Compound & Space group & System & Theory & Remark & Result & measured \\
\hline
C9H8BrNS & P-1 & - & r2SCANh & - & calculated direct gap E$_{g}$,dir 2.959 eV & - \\
trigonal PdTe$_{2}$ & #164 & - & r²SCAN & - & volume per atom 25 A^3/atom & volume = 23.90 Å³/atom (113 K, diffraction) \\
monoclinic C$_{12}$H$_{4}$Br$_{4}$O$_{2}$ & #14 & at 6 GPa & LDA & - & calculated energy band gap 0.6 eV & - \\
rhombohedral Al$_{2}$Ga$_{4}$N$_{3}$AsP$_{2}$ & #146 & +2.4% biaxial strain in the (0001) plane & r²SCAN & - & perpendicular strain ε$_{⊥}$ along the (0001) normal -1.077 % & - \\
rhombohedral SnLa$_{2}$I$_{2}$ & #166 & - & rVV10 & - & formation enthalpy -1.4 eV atom⁻¹ & - \\
triclinic C$_{7}$H$_{11}$NO$_{5}$ & #2 & - & rVV10 & - & volume per atom 9 A^3/atom & volume = 9.05 Å³/atom (295 K, diffraction) \\
orthorhombic GaCdTiMg & #47 & -1.5% biaxial strain in the (010) plane & PBEsol+DMFT & - & largest screened d-shell local moment in the paramagnetic phase 0.361 μ_B; largest instantaneous d-electron local moment 1.768 μ_B; quasiparticle mass enhancement 1/Z 1.339 & - \\
Na6H4ClF & C2/m & - & HSE06 & - & D$_{calc}$ 1.769 g cm⁻³; mean nearest-neighbour distance 2.400 Å; lattice constant a 18.15 Å; unit cell dimension b 3.510 Å; c-axis length 6.144 Å; β (conventional cell) 109.5 ° & - \\
FeZn2Al6 & P-62m & - & PET-OMat-S (machine-learned potential) & without LO-TO splitting & highest optical phonon frequency at Γ 314 cm⁻¹ & - \\
orthorhombic CClF$_{3}$ & #36 & at 1 GPa & HSE06+D3 & - & calculated energy band gap 8.8 eV & - \\
monoclinic ordered InCuHfSe$_{2.5}$S$_{0.5}$ & #6 & -1.5% uniaxial strain along [100] & MACE-MPA-0 (machine-learned potential) & - & volume per atom 24 A^3/atom & - \\
rhombohedral Cu$_{5}$Ag$_{2}$ & #166 & - & SevenNet-l3i5 (machine-learned potential) & - & elastic Debye temperature θ$_{D}$ 267.6 K & - \\